Formula & Symmetry & Case & Method & Remark & Result & experiment \\
\hline
GaAl2AsSb2 & Imm2 & at 6 GPa & GW (G0W0 from PBE) & - & calculated minimum direct band gap 1.607 eV & - \\
MoP & P-6m2 & -2.4% uniaxial strain along [0001] & SevenNet-0 (machine-learned potential) & - & lowest zone-centre optic mode frequency (negative when imaginary) 284.6 1/cm & - \\
face-centered cubic Ir & - & - & PBE & doubtful & bulk elastic modulus 349 GPa & bulk modulus 373 GPa (fcc, 298 K, from elastic constants) \\
Zr2CO & R-3m & 7.5 GPa & PBEsol & - & cell length a 3.225 Å; c-axis lattice parameter 15.90 Å; density 7.320 g/cm^3; average nearest-neighbor distance 2.262 Å; mean C-site bond distance (CN = 6) 2.238 Å & - \\
HfSiO4 & F-43m & - & revPBE & - & volume 24.1 A^3/atom & HfSiO4 (I41/amd): volume 10.73 Å³/atom (diffraction) \\
In3AlAs3Bi & Amm2 & - & PW91 & - & bulk elastic modulus 46 GPa & - \\
ordered LiTa0.5Nb0.5O3 & R-3 & (0001) biaxial strain, ε = +2.4% & PBEsol & - & directionally averaged hole effective mass (harmonic mean) 1.855 m_0; strain energy per atom 8.419 meV per atom; mean biaxial stress (tension positive) 5.503 GPa & - \\
SnLi2Br4Cl2 & I4/mmm & - & AM05 & - & average electron effective mass 0.32 m_0 & - \\
cubic GeTe & - & - & PBEsol & - & bulk elastic modulus 57 GPa & GeTe (R3m): bulk modulus 49.9 GPa \\
ordered W0.5Mo0.5STe & P3m1 & - & PET-OMAD-S+D3(BJ) (machine-learned potential) & - & volume 19.4 A^3/atom & - \\
PbSi3C2Ge2 & Pmm2 & - & r2SCAN & doubtful: it includes the strain energy of another functional's geometry & ΔH_f 0.39 eV/atom & - \\
ordered FeS0.5Te0.5 & - & atomically thin sheet, in-plane uniaxial ε = +1.2%, ⊥ shortest lattice translation & MACE-MPA-0 (machine-learned potential) & - & strain energy per atom 0.557 meV per atom; uniaxial stress (tension positive) 0.450 N/m & - \\
RuCo2Si & Fm-3m & - & PBE & doubtful & volume 12.1 A^3/atom & - \\
Sc2CdO4 & Fd-3m & - & LAK & - & average electron effective mass 0.40 m_0 & - \\
Ni2KSe2 & I4/mmm & - & PBE & - & volume 20.6 A^3/atom & volume 20.49 Å³/atom (diffraction) \\
PtVS4 & P2/m & - & HSE06 & - & maximum site-projected spin moment 1.075 Bohr magnetons & - \\
ordered Zn0.5Hg0.5Se0.5Te0.5 & P3m1 & - & PBE & doubtful & Voigt–Reuss–Hill shear modulus 16.29 GPa; Young's modulus (Voigt–Reuss–Hill average) 43.33 GPa; C11 63.89 GPa; C12 34.24 GPa; C13 26.07 GPa; C33 82.01 GPa & - \\
SnGe6C & P3m1 & +1% uniaxial strain along [0001] & PBEsol & - & electronic density of states near the Fermi level (within about 0.2 eV) 0.066 states/eV per atom; strain energy per atom 1.125 meV per atom; uniaxial normal stress (compression negative) 1.697 GPa & - \\
2H-GaAs & - & (0001) biaxial strain, ε = +2.4% & Tersoff (force field) & - & volume 23.3 A^3/atom & unstrained GaAs (F-43m): volume 22.59 Å³/atom (diffraction) \\
ordered InP0.2As0.4Sb0.4 & Imm2 & - & SevenNet-l3i5 (machine-learned potential) & - & volume 31.5 A^3/atom & - \\
Ga3Lu & Pm-3m & - & r2SCAN & - & electronic density of states near the Fermi level (within about 0.2 eV) 0.359 states/eV per atom; average v_F 8.241 10⁵ m/s; Voigt–Reuss–Hill shear modulus 45.72 GPa; Young's modulus (Voigt–Reuss–Hill average) 115.1 GPa; C11 142.3 GPa; C12 47.97 GPa & - \\
Ge2NPO & Cc & +3.6% biaxial strain in the (001) plane & PBEsol & - & cell length a 9.836 Å; b-axis length 6.421 Å; c-axis lattice parameter 5.567 Å; density 3.923 g/cm^3; average nearest-neighbor distance 1.912 Å; min. P–1NN distance 2.295 Å & - \\
ordered CsPbBr1.5I1.5 & Pmmm & - & r2SCAN & - & directionally averaged hole effective mass (harmonic mean) 0.160 m_0 & - \\
gamma-GaSe & R3m & (0001) biaxial strain, ε = +1.5% & PBE+D3(BJ) & - & volume 25.0 A^3/atom & unstrained GaSe (P63/mmc): volume 24.13 Å³/atom (diffraction) \\
Co2Cd9Ca & P6/mmm & - & PBEsol & - & net magnetic moment μ 0.21 μ_B/atom & - \\
Pt3PbCaO8 & R3m & - & MACE-MPA-0 (machine-learned potential) & - & C44 18.25 GPa; Poisson's ratio (Voigt–Reuss–Hill average) 0.376; polycrystalline longitudinal sound velocity 4.117 km s⁻¹; isotropic aggregate V_S 1.836 km s⁻¹; Debye temperature (elastic) 254.1 K & - \\
In4Sb3N & P-43m & - & PBE & - & electronic density of states near the Fermi level (within about 0.2 eV) 0.377 states/eV per atom & - \\
SnTiCa2O6 & Fm-3m & - & rigid-ion Morse (force field) & doubtful: the cell is unstable against strain in DFT & Voigt–Reuss–Hill shear modulus 95.76 GPa; Young's modulus (Voigt–Reuss–Hill average) 241.4 GPa; C11 296.1 GPa; C12 104.1 GPa; C44 95.57 GPa; Poisson's ratio (Voigt–Reuss–Hill average) 0.261 & - \\
zinc blende HfC & - & - & LDA & - & bulk elastic modulus 173 GPa & HfC (Fm-3m): bulk modulus 241 GPa (298 K) \\
Co4InGe & P-6m2 & - & PET-OMat-S (machine-learned potential) & - & volume 12.9 A^3/atom & - \\
BaSiO3 & Amm2 & (001) biaxial strain, ε = +2% & PBEsol & - & mean biaxial stress (tension positive) 4.679 GPa & - \\
Heusler Ru2MnSi & Fm-3m & - & SevenNet-l3i5 (machine-learned potential) & not the ground state; without LO-TO splitting & maximum zone-center phonon frequency (no LO-TO splitting) 301 1/cm & - \\